Calculated properties

crystal, symmetry, system, functional, remark, result, experiment
MoCo3, P-6m2, -, GGA-PBE, -, density of states within about 0.2 eV of the Fermi level 1.050 states/eV per atom; mean Fermi velocity 3.166 10⁵ m/s; spin polarisation near the Fermi level -40.85 %; largest spin moment on one atom 1.770 μB, -
NbMoN2 (niobium molybdenum nitride), No. 187, -, GGA-PBEsol, -, density of states within about 0.2 eV of the Fermi level 0.440 states/eV per atom; mean Fermi velocity 4.037 10⁵ m/s; shear modulus (Hill average) 155.0 GPa; Young's modulus (Hill average) 405.8 GPa; elastic constant C11 609.5 GPa; elastic constant C12 237.0 GPa, -
Sr2NbTiO6 (strontium niobium titanium oxide), No. 123, external pressure of 6 GPa, WC, -, density of states within about 0.2 eV of the Fermi level 0.179 states/eV per atom, -
Ga3N2As, No. 119, -, DFT-LDA, -, density of states within about 0.2 eV of the Fermi level 0.087 states/eV per atom, -
Ru3NiGeSi3, Pm, on the lattice of Pt3NiGeSi3, DFT-LDA, -, density of states within about 0.2 eV of the Fermi level 0.774 states/eV per atom, -
Ti3CrN (titanium chromium nitride), No. 221, external pressure of 1.5 GPa, GGA-PBEsol, -, density of states within about 0.2 eV of the Fermi level 1.000 states/eV per atom; spin polarisation near the Fermi level 21.78 %, -
layered perovskite Sr2MoO4, I4/mmm, at 12 GPa, GGA-PBEsol, -, density of states within about 0.2 eV of the Fermi level 0.319 states/eV per atom, -
Pt2Al3 intermetallic, No. 164, constrained to the Pt2Ga3 lattice, revPBE, -, density of states within about 0.2 eV of the Fermi level 0.183 states/eV per atom, -
HfTiSi2 (hafnium titanium silicide), No. 11, -, r2SCAN meta-GGA, -, density of states within about 0.2 eV of the Fermi level 0.254 states/eV per atom, -
V3GeN, No. 63, -, r2SCAN meta-GGA, -, density of states within about 0.2 eV of the Fermi level 0.700 states/eV per atom, -
TiIn intermetallic, No. 221, constrained to the HfIn lattice, r2SCAN meta-GGA, -, density of states within about 0.2 eV of the Fermi level 1.061 states/eV per atom; spin polarisation near the Fermi level 50.86 %; largest spin moment on one atom 0.894 μB, -
CsLaAl2Ge2 (cesium lanthanum aluminum germanide), No. 25, -, GGA-PBEsol, -, density of states within about 0.2 eV of the Fermi level 0.603 states/eV per atom, -
NbCo2Al, P4/mmm, -, GGA-PBE, -, density of states within about 0.2 eV of the Fermi level 0.751 states/eV per atom; mean Fermi velocity 3.754 10⁵ m/s, -
PbAl2SnO6 (lead aluminum tin oxide), No. 164, -, DFT-LDA, -, density of states within about 0.2 eV of the Fermi level 0.111 states/eV per atom, -
Al2NP, No. 156, -, r2SCAN+D3(BJ)-ATM, -, density of states within about 0.2 eV of the Fermi level 0.115 states/eV per atom, -
Co2Ni2GeSi3, No. 6, uniaxial [001] strain of +2%, GGA-PBE, -, density of states within about 0.2 eV of the Fermi level 0.354 states/eV per atom, -
WNCl, -, sheet, DFT-LDA, -, density of states within about 0.2 eV of the Fermi level 0.446 states/eV per atom, -
KScCo2O6 (potassium scandium cobalt oxide), No. 123, -, AM05, -, density of states within about 0.2 eV of the Fermi level 0.580 states/eV per atom; spin polarisation near the Fermi level -2.94 %; largest spin moment on one atom 0.870 μB, -
Fe, Fm-3m, -, GGA-PBEsol, doubtful, density of states within about 0.2 eV of the Fermi level 1.603 states/eV per atom; mean Fermi velocity 3.768 10⁵ m/s; shear modulus (Hill average) 194.1 GPa; Young's modulus (Hill average) 483.4 GPa; elastic constant C11 470.4 GPa; elastic constant C12 238.8 GPa, "Fe (bcc, Im-3m): Young's modulus = 197 GPa; Fe (α, Im-3m): shear modulus = 82 GPa (293 K)"
Ba2NbTiO6 (barium niobium titanium oxide), No. 123, "(110) biaxial strain, ε = +2%", GGA-PBE, -, density of states within about 0.2 eV of the Fermi level 0.211 states/eV per atom, -
ZrAuPb2 intermetallic, No. 129, -, LAK, -, density of states within about 0.2 eV of the Fermi level 0.523 states/eV per atom, -
tetragonal dimolybdenum nitride, -, "(001) biaxial strain, ε = -3%", GGA-PBEsol, -, "density of states within about 0.2 eV of the Fermi level 0.647 states/eV per atom; energy relative to the unstrained cell 43.34 meV/atom; mean in-plane stress, positive in tension -21.05 GPa", -
Sc3SnGe (scandium tin germanide), No. 221, -, GGA-PBE, -, density of states within about 0.2 eV of the Fermi level 0.602 states/eV per atom; shear modulus (Hill average) 38.47 GPa; Young's modulus (Hill average) 96.25 GPa; elastic constant C11 178.6 GPa; elastic constant C12 7.30 GPa; elastic constant C44 21.00 GPa, -
δ-YH2, Fm-3m, -, optB88-vdW, -, density of states within about 0.2 eV of the Fermi level 0.226 states/eV per atom; mean Fermi velocity 6.370 10⁵ m/s; shear modulus (Hill average) 55.43 GPa; Young's modulus (Hill average) 138.4 GPa; elastic constant C11 141.5 GPa; elastic constant C12 66.71 GPa, "shear modulus = 56.6 GPa (polycrystal, resonant ultrasound spectroscopy), Young's modulus = 139 GPa (polycrystal, resonant ultrasound spectroscopy)"